DFT results

Within r²SCAN+D3(BJ), WSTe (Pm) (-2% uniaxial strain along [010]) is found to have a volume per atom of 22.1 Å^3/atom.
R8 Si (2.5 GPa) was studied in SCC-DFTB (tight binding), where its volume per atom equals 17.7 Å^3/atom. Measurements on Si (Fd-3m) at ambient pressure find a volume of 20.02 Å³/atom (diffraction).
Within DFT (LDA), CdI2-type HfSe2 is found to have a volume per atom of 23.2 Å^3/atom.
Within DFT-r2SCAN, ordered Ga0.5Al0.5N (#156) (under biaxial strain of +0.8% in the (0001) plane) is found to have a volume per atom of 11.0 Å^3/atom.